| compound | space group | case | theory | remark | volume per atom [A^3/atom] | experimental value |
|---|---|---|---|---|---|---|
| Ti3Mo2Al | P4/mmm | - | r2SCAN+SOC | - | 16 | - |
| NaLaOTe | P4/nmm, no. 129 | - | SevenNet-l3i5 (machine-learned potential) | - | 24 | - |
| ordered In0.75Ga0.25P0.75As0.25 | Pm, no. 6 | P = 6 GPa | PET-MAD-S 1.6 (machine-learned potential) | - | 23 | - |
| SnBr4 | I-42m | - | rev-vdW-DF2 | - | 36 | SnBr4 (P21/c): volume 38.96 Å³/atom (diffraction) |
| Cs2Cd2BrCl5 | Cm | - | PBEsol | - | 29 | - |
| ilmenite NiTiO3 | R-3 | +3% uniaxial strain along [1-100] | PET-OMat-S (machine-learned potential) | not the ground state | 10 | unstrained NiTiO3 (R-3): volume 10.11 Å³/atom (diffraction) |
| YTeO | Cmce | - | HSE06 | - | 21 | - |
| ordered Zn0.4Cd0.6S0.6Te0.4 | R3m, no. 160 | - | PET-OMat-S (machine-learned potential) | - | 27 | - |
| CuTi4Sc | P4/mmm, no. 123 | - | PBEsol | - | 17 | - |
| LaAgMgAl4 | P4/mmm | - | HSE12s | - | 21 | - |
| Zn3MoN4 | Pmn21 | -2% biaxial strain in the (001) plane | r2SCAN+SOC | - | 12 | unstrained Zn3MoN4 (Pmn21): volume 12.33 Å³/atom (295 K, diffraction) |
| Cu2PdFe | P4mm, no. 99 | uniaxial strain ε = -1% along [100] | PBEsol | - | 12 | - |